First-principles data

With r2SCAN+rVV10, we obtain for SnPt3S8 in C2/m, no. 12 a lattice constant a of 22.46 Å, a lattice constant b of 3.578 Å, a lattice constant c of 6.189 Å, a density of 6.663 g/cm³, a mean distance to the nearest neighbour of 2.407 Å and a β of the conventional cell of 105.8 °. With SOGGA11, we obtain for Ti2NbMo5 in P4/mmm, no. 123 (remark: doubtful: it includes the strain energy of another functional's geometry) an energy relative to the I4/mmm order of -2.331 meV/atom. With HSE06 hybrid DFT, we obtain for Hf3NbCN3 in Amm2, no. 38 (-1.5% biaxial strain in the (001) plane) a density of states within about 0.2 eV of the Fermi level of 0.240 states/eV per atom, an energy relative to the unstrained cell of 11.66 meV/atom and a mean in-plane stress, positive in tension of -11.28 GPa. Calculations on PbSiC2 in Pmm2, no. 25 with r2SCAN+rVV10 yield a formation energy of 0.9 eV per atom. Calculations on PbZn2O3 in Immm, no. 71 with r2SCAN meta-GGA yield a mean electron effective mass of 0.87 electron masses. Calculations on PtBiSn6 in R-3 with DFT (PBEsol) yield a formation energy of -0.1 eV per atom. With WC, we obtain for Sr2MgS3 in P-3m1, no. 164 an elastic Debye temperature of 364.7 K. Calculations on C4H3BrN2 in P21/c, no. 14 (at 2 GPa) with rVV10 yield a calculated smallest direct gap of 3.054 eV. With r2SCAN+D3(BJ), we obtain for GaSeBr7 in Pc, no. 7 (+2% uniaxial strain along [100]) a mean electron effective mass of 2.26 electron masses. Calculations on LaGa2 in Fd-3m, no. 227 with SevenNet-l3i5 (machine-learned potential) yield a formation energy of -0.6 eV per atom. Measurements on LaGa2 (P6/mmm) find a formation enthalpy of -207.6 kJ/mol (298 K, direct synthesis calorimetry). With LAK, we obtain for KBaSb in F-43m, no. 216 a formation energy of -0.9 eV per atom. Calculations on Be3Mg3SeTe5 in P3m1 with HSE06 hybrid DFT yield a calculated smallest direct gap of 2.897 eV and a hole mass (harmonic mean over directions) of 0.521 m_e.